DFT results

crystal & symmetry & case & method & remark & enthalpy of formation [eV per atom] & expt. \\
\hline
BaCaZnSe3 & P1 & P1 order with 67% unlike pairs & MACE-MPA-0 (machine-learned potential) & - & -1.51 & - \\
BaInP & P63/mmc & - & optPBE-vdW & - & -0.57 & - \\
Ti$_{2}$Co$_{4}$GaAl & I$\bar{4}$m2 & - & PBEsol & - & -0.51 & - \\
RbMgInTe$_{2}$ & Cmme & - & MS2 & doubtful: it includes the strain energy of another functional's geometry & -0.63 & - \\
Ni2CoCuSn4 & P-3m1 & - & HSE06 & - & -0.06 & - \\
Li$_{3}$AcAs$_{2}$ & P$\bar{3}$m1 & - & HSE06 & - & -1.15 & - \\
ordered In$_{0.75}$Al$_{0.25}$Sb & P4/mmm & - & MS-B86bl & - & 0.02 & - \\
ordered Sn$_{0.25}$Si$_{0.25}$Ge$_{0.5}$ & Amm2 & - & WC & - & 0.06 & - \\
YPd$_{2}$Ge$_{2}$ & I4/mmm & - & HSE06 & doubtful: it includes the strain energy of another functional's geometry & -0.95 & - \\
Ca$_{3}$CdNb$_{2}$O$_{9}$ & P$\bar{3}$m1 & - & optB86b-vdW & doubtful: it includes the strain energy of another functional's geometry & -2.78 & - \\
Zr5TaGe4 & P4/m & - & PBEsol & - & -0.85 & - \\
MoTlBr$_{6}$ & Fm$\bar{3}$m & - & LDA & doubtful: it includes the strain energy of another functional's geometry & -0.68 & - \\
Fe$_{4}$Pt$_{3}$Mn & Pmmm & - & r2SCAN & - & -0.27 & - \\
GaBAs2 & Pmc21 & - & vdW-DF3-opt2 & - & -0.01 & - \\
cubic perovskite BaMoO$_{3}$ & Pm$\bar{3}$m & - & rMS-RPBEl & - & -2.21 & formation enthalpy -1227 kJ/mol (give or take 0.031, at 298 K, by bomb calorimetry and emf) \\
CaY2Au2AgIn3 & Imm2 & - & HSE06 & doubtful: it includes the strain energy of another functional's geometry & -0.70 & - \\
La$_{2}$NSeF & C2/m & - & r2SCAN & - & -2.75 & - \\
Zr5Se3S & Cm & - & PBEsol & - & -1.27 & - \\
BeZn$_{3}$Cd$_{6}$S$_{2}$Te$_{8}$ & P1 & - & MACE-MPA-0 (machine-learned potential) & - & -0.50 & - \\
NbMoB2 & Amm2 & - & AM05 & - & -0.74 & - \\
GeSi$_{2}$C$_{2}$Sn & I$\bar{4}$m2 & - & OFR2 & doubtful: it includes the strain energy of another functional's geometry & 0.40 & - \\
YGeTaO$_{6}$ & P312 & - & HSE06 & doubtful: it includes the strain energy of another functional's geometry & -2.83 & - \\
Ba$_{2}$Mg$_{4}$CoPt & Pm & - & SOGGA11 & doubtful: it includes the strain energy of another functional's geometry & -0.25 & - \\
GdAgO$_{2}$ & R$\bar{3}$m & - & SevenNet-l3i5 (machine-learned potential) & - & -2.22 & - \\
KSrHfNbO$_{6}$ & F$\bar{4}$3m & - & MACE-MPA-0+D3(BJ) (machine-learned potential) & - & -3.15 & - \\
Ta$_{4}$Nb$_{3}$W & P4/mmm & - & HSE06 & doubtful: it includes the strain energy of another functional's geometry & -0.02 & - \\
ScTlSe2O8 & P-3m1 & - & HSE06 & - & -1.41 & - \\
LaRuC$_{2}$ & Cmcm & - & RPA@r²SCAN & - & -0.20 & - \\
Ga$_{4}$Al$_{3}$NAs$_{6}$ & R3m & - & r2SCAN & - & -0.44 & - \\
Sn$_{5}$GeSe$_{6}$ & C2/m & - & r²SCAN-L & doubtful: it includes the strain energy of another functional's geometry & -0.36 & - \\
YPd$_{2}$Zn$_{3}$ & P6/mmm & - & OFR2 & doubtful: it includes the strain energy of another functional's geometry & -0.64 & - \\
WTeO$_{6}$ & Cmmm & - & SCAN & doubtful: it includes the strain energy of another functional's geometry & -1.59 & - \\